Task: estimate the r2SCAN result for KN5Ta2Th [P4/mmm, No. 123].
Answer: density 9.15 g/cm³, energy above competing phases -2 meV/atom and cohesive energy 6.63 eV/atom

Q: What does r2SCAN give for CuF6FeNa [C2, No. 5]?
A: The volume is 12.8 Å³/atom.

Q: What does HSE06 give for rhombohedral CsGeI3?
A: The computed least direct gap is 1.03 eV, the density is 4.62 g/cm³ and the energy above competing phases is -18 meV/atom.
When CsGeI3 (R3m) is measured, the band gap is 1.6 eV.

Q: What does PBE give for MnFeF6 [P21/c]?
A: The volume is 13.5 Å³/atom.